Computed values

BaMgO<sub>2</sub> (space group #62) by DFT (PBEsol) => volume 15.4 Å³ per atom
TiNbZn<sub>2</sub> (space group #123), uniaxially strained by -1% along [100] by OFR2 => volume 15.2 Å³ per atom
Hf3ZrS8 (space group P2/m) by DFT (PBEsol) (remark: doubtful: two programs disagree under PBEsol) => volume 22.2 Å³ per atom
YInCu<sub>2</sub>Te<sub>4</sub> (space group #10) by DFT (PBEsol) => volume 26.8 Å³ per atom
TaAu (space group #129), uniaxially strained by +1.2% along [100] by hybrid DFT (HSE06) => volume 17.7 Å³ per atom
Y<sub>2</sub>S<sub>2</sub>Se (space group #71) by r2SCANh+SOC => volume 27.6 Å³ per atom
CoAuCu (space group #156), +3% (11-20) biaxial strain by hybrid DFT (HSE06) => volume 14.9 Å³ per atom
AgCuSn (space group #107) by PET-OMAD-S (machine-learned potential) => volume 17.3 Å³ per atom
B3N2P (space group I-4m2), +4.5% uniaxial strain along [100] by PET-OMat-S (machine-learned potential) => volume 7.9 Å³ per atom
Cd<sub>2</sub>PbHgSTe<sub>3</sub> (space group #6) by DFT (LDA) => volume 33.5 Å³ per atom
MgCdHgS<sub>3</sub> (space group #44) by DFT (PBEsol) => volume 24.1 Å³ per atom
RbHS (space group P21/m) by vdW-DF3-opt1 => volume 24.7 Å³ per atom
CsLi2SbBr6 (space group R-3) by optB88-vdW => volume 34.5 Å³ per atom
FeB-type hafnium monosilicide, at 2.5 gigapascals by DFT (r2SCAN) => volume 16.7 Å³ per atom [measured: HfSi (Pnma) at ambient pressure: volume 16.97 Å³/atom (diffraction)]
Al<sub>4</sub>NAs<sub>3</sub> (space group #38) by mBEEF => volume 19.1 Å³ per atom
PtNiAl<sub>2</sub> (space group #225) by DFT (LDA) => volume 12.7 Å³ per atom
zinc-blende GaN (space group F-43m) by BEEF-vdW => volume 11.9 Å³ per atom [measured: GaN (P63mc): volume 11.52 Å³/atom (diffraction)]
RbAgHfF<sub>6</sub> (space group #149) by PET-MAD-S 1.6 (machine-learned potential) => volume 20.1 Å³ per atom
PdAuIn2 (space group P4/mmm), at 15 GPa by SevenNet-l3i5 (machine-learned potential) (remark: doubtful: it relaxed to a cell whose proportions differ from the given one's by over 8%) => volume 17.4 Å³ per atom
Ni6InSn (space group P-6m2) by hybrid DFT (HSE06) => volume 12.5 Å³ per atom
WSSe (space group R3m) by r2SCAN+rVV10 => volume 19.3 Å³ per atom
NiAs-type MgSe (space group P63/mmc) by DFT (PBEsol) => volume 20.3 Å³ per atom
Ti<sub>2</sub>WAl<sub>5</sub> (space group #25) by r2SCAN+rVV10 => volume 15.4 Å³ per atom
GaAl3N2P2 (space group P3m1) by hybrid DFT (HSE06) => volume 15.3 Å³ per atom
HfZrSi<sub>2</sub> (space group #38) by PET-OMAD-S (machine-learned potential) => volume 17.0 Å³ per atom
LiVTe<sub>2</sub> (space group #194), +2% (0001) biaxial strain by hybrid DFT (HSE06) => volume 21.6 Å³ per atom
ZrTiSi (space group #139) by DFT (PBEsol) => volume 17.1 Å³ per atom
CaMn<sub>2</sub>As<sub>2</sub> (space group #164), +3% (0001) biaxial strain by TM (remark: not the ground state) => volume 19.3 Å³ per atom
ZrAgCd<sub>2</sub> (space group #123) by LAK => volume 22.2 Å³ per atom
nitrogen monosulfide (NS) (space group #14), at 6 gigapascals by rev-vdW-DF2 => volume 13.7 Å³ per atom
FrInO<sub>2</sub> (space group #122) by DFT (PBEsol) => volume 21.3 Å³ per atom
TiSn3Se8 (space group P2/m) by r2SCAN+D3(BJ) => volume 25.3 Å³ per atom